C20O2I2F8 (P21/c): theory against experiment

### Volume
| source | value | notes |
|---|---|---|
| r²SCAN+rVV10 | 12.68 Å³/atom | calculated |
| lab | 13.07 Å³/atom | 100 K, diffraction |